First-principles data

Q: What does PBE+U give for Mn₃AsF₁₂ [Im3̄m]?
A: The formation energy is -2.72 eV/atom.

Q: What does DFT-PBE give for KScTi2O6 [P4/mmm] (remark: doubtful)?
A: The formation energy is -2.80 eV/atom.

Task: estimate the MACE-MPA-0 (machine-learned potential) result for HfNb₃O₈ [Cmmm].
Answer: formation energy -2.84 eV/atom

In the lab, YOF (R-3m) shows a formation enthalpy of -1235 kJ/mol (powder, 298 K, oxide melt drop solution calorimetry).
Task: estimate the DFT (r2SCAN) result for rhombohedral YOF [R3̄m] (initial structure: R3̄m).
Answer: formation energy -4.26 eV/atom

Task: estimate the DFT (LDA) result for B₄N₃P [P3m1].
Answer: formation energy -1.08 eV/atom

Q: What does MACE-MPA-0 (machine-learned potential) give for La₂CuP₂Se [P6̄m2]?
A: The formation energy is -1.01 eV/atom.

Q: What does PET-OMat-S (machine-learned potential) give for Ni₃Au₅ [P4mm]?
A: The formation energy is 0.05 eV/atom.

Task: estimate the PBEsol+D3(BJ) result for RbKAu6S4 [Cm] (remark: doubtful: it includes the strain energy of another functional's geometry).
Answer: formation energy -0.18 eV/atom

Q: What does DFT-PBEsol give for Te₄Se₅ [P1] (P1 ordered phase, 67% dissimilar pairs)?
A: The formation energy is 0.00 eV/atom.

Q: What does vdW-DF-cx give for Pb₃SiSe [P3m1]?
A: The formation energy is 0.02 eV/atom.

Q: What does SevenNet-0+D3(BJ) (machine-learned potential) give for beta-Sn₃N₄ [P6₃/m]?
A: The formation energy is 0.14 eV/atom.

Task: estimate the PET-OMat-S (machine-learned potential) result for AlBNSb [P3m1] (remark: doubtful: it includes the strain energy of another functional's geometry).
Answer: formation energy 0.07 eV/atom

Task: estimate the DFT-PBEsol result for Sc₃YAl₂N₆ [Pmm2].
Answer: formation energy -1.66 eV/atom

Q: What does DFT-PBEsol give for Bi₂PbZrO₆ [Pmm2]?
A: The formation energy is -1.72 eV/atom.

Task: estimate the PBE+U result for Sr₂MnBiO₆ [Fm3̄m].
Answer: formation energy -2.30 eV/atom

Q: What does DFT (LDA) give for WSe₃ [P1̄]?
A: The formation energy is -0.09 eV/atom.